| formula | symmetry | system | theory | remark | result | experiment |
|---|---|---|---|---|---|---|
| RuNiSi4 | R-3m | - | DFT (PBEsol) | - | volume 13.9 Å^3/atom | - |
| orthorhombic Zr2HfBa3O9 | Amm2 | lattice fixed to that of Ba3HfTi2O9 | DFT (PBEsol) | - | theoretical band gap E_g 3.29 eV | - |
| monoclinic InSc5N6 | P2/m | - | DFT (r2SCAN) | - | direction-averaged hole mass m_h (harmonic mean) 0.478 m_0; shear modulus (VRH average) 149.2 GPa; Young's modulus (Voigt–Reuss–Hill average) 361.4 GPa; ν_VRH 0.211; polycrystalline P-wave velocity 8.973 km/s | - |
| orthorhombic AlWN2 | Pmm2 | - | DFT-LDA | - | electronic density of states near the Fermi level (within about 0.2 eV) 0.234 states/eV per atom; Fermi velocity averaged over the Fermi surface 5.356 10⁵ m/s | - |
| InGaO3 | Cm | - | DFT (r2SCAN) | - | volume 11.9 Å^3/atom | InGaO3 (P63/mmc): volume 11.42 Å³/atom (diffraction) |
| trigonal YGe2SbTe5 | P3m1 | P3m1 configuration, 10% heteroatomic pairs | rVV10 | - | electronic density of states near the Fermi level (within about 0.4 eV) 0.511 states/eV per atom; energy difference ΔE with respect to the P3m1 arrangement having 20% dissimilar-atom pairs 59.65 meV per atom | - |
| rhombohedral LiHP2O6 | R32 | - | PBE+D3(BJ) | - | enthalpy of formation -1.56 eV/atom | - |
| CrMnB8 | C2/m | - | MACE-MPA-0 (machine-learned potential) | - | volume 7.5 Å^3/atom | - |
| monoclinic Al6AgAuHf4 | C2/m | - | MACE-MPA-0 (machine-learned potential) | - | volume 17.6 Å^3/atom | - |
| tetragonal Al2CuNi | P4/mmm | +0.5% equibiaxial strain in (100) | DFT (PBEsol) | without LO-TO splitting | maximum zone-center phonon frequency (no LO-TO splitting) 352 cm^-1 | - |
| HgSbSeS2 | - | 2D sheet | LAK | - | theoretical band gap E_g 1.57 eV | - |
| trigonal ordered Cd0.25Zn0.75S | P3m1 | shear strain of +4.5% between the [0001] and [11-20] directions | Stillinger-Weber (force field) | - | strain energy 3.525 meV per atom; shearing stress 1.240 GPa | - |
| rhombohedral AlGaIn2O6 | R3 | - | SevenNet-0+D3(BJ) (machine-learned potential) | - | minimum optical phonon frequency ω_min at the Γ point (imaginary modes negative) 132.2 cm^-1 | - |
| wurtzite CdSe | P6_3mc | +1% [0001] uniaxial strain | HSE06@PBE | - | theoretical band gap E_g 1.27 eV | unstrained CdSe (hexagonal, P63mc): band gap 1.7 eV |
| trigonal MoSTe | P3m1 | +0.8% equibiaxial strain in (0001) | PBE+D3(BJ) | - | (0001) out-of-plane strain -0.332 % | - |
| rhombohedral Ga3PbCo3Mn | R3 | - | PW91 | - | largest on-site spin moment 3.053 μB | - |
| KTlBr2 | P-3m1 | - | PET-MAD-S 1.6 (machine-learned potential) | - | enthalpy of formation -1.57 eV/atom | - |
| hexagonal BP | P-6m2 | +2% equibiaxial strain in (0001) | DFT-LDA | doubtful | direction-averaged hole mass m_h (harmonic mean) 0.305 m_0 | - |
| monoclinic Sn2GeSe6 | C2/m | -2.4% equibiaxial strain in (001) | PBE+D3(BJ) | - | unit-cell edge length a 13.34 Å; cell length b 3.677 Å; cell parameter along the c axis 9.037 Å; theoretical density 6.056 g cm⁻³; average nearest-neighbor distance ⟨d_NN⟩ 2.637 Å; shortest Ge–X distance (X in the first shell) 2.594 Å | - |
| Li3LaBi2 | P-3m1 | -1% biaxial strain in the (0001) plane | PBE+D3(BJ) | without LO-TO splitting | maximum zone-center phonon frequency (no LO-TO splitting) 406 cm^-1 | - |
| stannite SnZnCu2S4 | - | - | LDA+U | - | theoretical band gap E_g 0.49 eV | - |
| orthorhombic AlFeTi2O6 | Pmm2 | - | rev-vdW-DF2 | - | enthalpy of formation -2.34 eV/atom | - |
| SnSi2Ge3 | C222 | - | HSE06@PBE | - | theoretical direct gap E_g,dir 0.879 eV | - |
| rock salt MgS | - | - | PBE+D3 | without LO-TO splitting | maximum zone-center phonon frequency (no LO-TO splitting) 238 cm^-1 | highest zone-centre phonon 240 cm⁻¹ (infrared spectroscopy) |
| monoclinic In2Cu2S3Se | C2 | +1% strain along the [010] axis, no transverse cell relaxation | DFT (PBEsol) | - | strain energy 0.616 meV per atom; tension-positive uniaxial stress 0.907 GPa | - |
| tetragonal ordered Sn0.5Ge0.5C7 | P-4m2 | +1% equibiaxial strain in (001) | DFT (PBE) | - | unit-cell edge length a 5.633 Å; cell parameter along the c axis 3.929 Å; theoretical density 4.788 g cm⁻³; average nearest-neighbor distance ⟨d_NN⟩ 1.679 Å; shortest Sn–X distance (X in the first shell) 1.955 Å; longest Sn–neighbour distance in the first coordination sphere 1.955 Å | - |
| wurtzite CdS | P63mc | +1% uniaxial strain along [11-20] | HSE06@PBE | - | theoretical band gap E_g 2.10 eV | unstrained CdS (greenockite, P63mc): band gap 2.4 eV |
| hexagonal TiSeTe | P-6m2 | - | PW91 | - | electronic density of states near the Fermi level (within about 0.2 eV) 0.592 states/eV per atom | - |
| ZrCo6Ge3Si3 | P-6m2 | +1.6% biaxial strain in the (0001) plane | DFT (r2SCAN) | - | volume 12.7 Å^3/atom | - |
| hexagonal ordered Zr0.5Ti0.5N | P-6m2 | - | r2SCAN+rVV10 | doubtful | Fermi velocity averaged over the Fermi surface 4.351 10⁵ m/s | - |
| PtNiCu2 | Pmm2 | - | DFT (PBE) | - | enthalpy of formation -0.06 eV/atom | - |
| orthorhombic Ni4PtCoFe2 | Pmm2 | +4.5% strain along the [010] axis, no transverse cell relaxation | MACE-MPA-0 (machine-learned potential) | - | strain energy 20.95 meV per atom; tension-positive uniaxial stress 12.05 GPa | - |